Calculated properties

## Pd13Ni2 (P-1)
MACE-MPA-0 (machine-learned potential) results
volume: 14.9 Å³/atom

## cubic FrTlCl3 (Fm-3m, cubic)
HISS results
computed band gap: 2.36 eV

## trigonal Co5Pt3Ni6 (P3m1, trigonal), Al dopant on a Ni site (site 5 of 6), 4.17% Al doping
r2SCAN+rVV10 results
density of states within about 0.4 eV of the Fermi level: 0.982 states/eV per atom
spin polarisation near the Fermi level: -68.04 %
net spin moment of the cell: 58.47 μB
largest spin moment on one atom: 2.114 μB

## hexagonal Sc2RuAl3 (P6_3/mmc, hexagonal), Cd dopant on an Al site, 5.56% Cd doping
HSE06 results
remark: doubtful: the average over energy may be far from the value at the Fermi level itself, and can even change the other way
density of states within about 0.4 eV of the Fermi level: 0.447 states/eV per atom

## monoclinic Ag4Sn2Se5 (C2/m, monoclinic), Sb dopant on a Sn site, 1 in every 6 substituted
PBEsol results
substitution energy: 0.46 eV

## YCu3P2 (P-3m1), (11-20) surface, 5.9 Å film
HSE06 results
remark: doubtful: it includes the strain energy of another functional's geometry
surface energy: 1.16 J/m2

## rhombohedral Cd2Zn3S2Te3 (R3m, rhombohedral), neutral S vacancy (next to 1 Cd and 3 Zn), periodic cell with 30 atoms
HSE06 results
computed widest gap near the Fermi level: 1.824 eV
computed gap between filled and empty levels: 1.824 eV

## delafossite CuGaO2
r2SCAN results
volume: 10.9 Å³/atom
measured: volume 11.32 Å³/atom (diffraction)

## tetragonal RhCu4Al5 (P4/m, tetragonal)
optPBE-vdW results
density of states within about 0.2 eV of the Fermi level: 0.240 states/eV per atom

## Gd2CoAl4Ge2 (I4/mmm)
r2SCAN results
density of states within about 0.2 eV of the Fermi level: 0.279 states/eV per atom
spin polarisation near the Fermi level: -16.51 %
largest spin moment on one atom: 7.136 μB

## orthorhombic Cu8Zn4Al7Ga (Fmm2, orthorhombic)
PBEsol results
volume: 14.3 Å³/atom

## tetragonal Sr2Rh2GeSi (P4mm, tetragonal), Eu dopant on a Sr site (next to 4 Rh and 4 Si), 1 in every 8 substituted
PBEsol results
density of states within about 0.4 eV of the Fermi level: 0.777 states/eV per atom
spin polarisation near the Fermi level: 32.02 %
net spin moment of the cell: 7.071 μB
largest spin moment on one atom: 6.797 μB

## trigonal Si5C3 (P3m1, trigonal), neutral C antisite on the Si site (site 5 of 5), periodic cell with 32 atoms
HSEsol results
density of states within about 0.4 eV of the Fermi level: 0.099 states/eV per atom

## monoclinic InAl3As3Sb (010) (Cm, monoclinic), thickness t = 6.3 Å
HSE06 results
ionization energy: 5.60 eV

## Ti2Rh4Ni2B (I4/mmm), (101) surface, 4.4 Å film
r2SCAN+rVV10 results
density of states within about 0.2 eV of the Fermi level: 1.294 states/eV per atom

## orthorhombic Pd5Pt7Al4 (Amm2, orthorhombic)
PBEsol results
density: 14.40 g/cm³
mean distance to the nearest neighbour: 2.603 Å
lattice constant a: 7.914 Å
lattice constant b: 7.638 Å
lattice constant c: 7.650 Å
mean distance from Pt to its 12 nearest neighbours: 2.752 Å